Calculations on Ba5Sr3Ca2Zn2 in I4mm (I4mm order with 53% unlike pairs) with DFT (PBEsol) yield a calculated band gap of 0.00 eV.
Calculations on C₄H₃BrN₂ in No. 14 (at 2 GPa) with rVV10 yield a volume of 10.9 Å³ per atom. When C4H3BrN2 (P21/c) at ambient pressure is measured, the volume is 12.61 Å³/atom (193 K, diffraction).
Calculations on C₁₈H₁₀Cl₂O₂S₂ in No. 14 with r²SCAN+D3(BJ) yield a volume of 11.0 Å³ per atom. In the lab, it shows a volume of 11.04 Å³/atom (130 K, diffraction).
With DFT (PBEsol), we obtain for Ni3Ag in Pm-3m a volume of 11.9 Å³ per atom.
With DFT-LDA, we obtain for MnGa2 in I4/mmm a calculated band gap of 0.00 eV.
Calculations on PbSn2ZnTe4 in P4mm (at 2 GPa) with PET-OMAD-S (machine-learned potential) yield a volume of 28.5 Å³ per atom.
Calculations on SiSSe in Ima2 with AFQMC yield a cohesive energy of 4.098 eV/atom.
Calculations on C₂I₄O₂Pt₂ in No. 15 (at 2 GPa) with DD-r²SCANH yield a calculated smallest direct gap of 2.751 eV.
Calculations on W₂VSnTe₈ in No. 156 with DFT-LDA (remark: doubtful: it includes the strain energy of another functional's geometry) yield a formation energy of 0.02 eV per atom.
With HSE06 hybrid DFT, we obtain for CuP₂MoSe₆ in No. 12 a magnetic moment of 0.07 μB per atom.
Calculations on ZrMoNi2Ge4 in P4mm with SevenNet-l3i5 (machine-learned potential) (remark: doubtful: it relaxed to a cell whose proportions differ from the given one's by over 8%) yield a lowest optical phonon at the zone centre (negative if imaginary) of 77.61 cm⁻¹.
With PET-OMat-S (machine-learned potential), we obtain for SiCoGe in No. 62 a volume of 14.5 Å³ per atom.